| Crystal | Space group | Case | Method | Computed band gap [eV] | experiment |
|---|---|---|---|---|---|
| monoclinic YCO | #12 | on the lattice of LaCO | HSE06 | 4.83 | - |
| tetragonal NbRuCo₂ | #123 | on the lattice of VRuCo2 | HSE12s | 0.00 | - |
| rhombohedral InGaSSe | #160 | -3% biaxial strain in the (0001) plane | vdW-DF-cx | 1.02 | - |
| tetragonal HfPdAgSi₂ | #119 | on the lattice of HfPdCuSi2 | HSE06 | 0.00 | - |
| vacancy-ordered double perovskite Cs₂TeCl₆ | #225 | - | DD-r2SCANH | 4.77 | optical gap 2.51 eV (powder, optical absorption edge) |
| SnSiGe2 | P3m1 | - | HSE06 | 0.00 | - |
| cubic Cs₂NaAlF₆ | - | +2% biaxial strain in the (001) plane, other dimensions held | HSE06 | 8.72 | - |
| monoclinic ordered MgS₀.₂₅Se₀.₇₅ | #8 | - | PBEsol | 2.58 | - |